According to PBEsol, Ru5Cu2Al3 (P2/m) has a min. Ru–1NN distance of 2.540 Å and a longest Ru–neighbour distance in the first coordination sphere of 2.981 Å.
According to HSE06@PBE, Cd6S2Se3Te (P31m, no. 157) has a calculated bandgap energy of 1.65 eV.
According to revPBE, SiGe (Imm2) has an atomic volume of 22.7 A^3/atom.
According to SCAN, ZrOs (Pm-3m) has an atomic volume of 17.3 A^3/atom. Measurements on it find a volume of 17.37 Å³/atom (diffraction).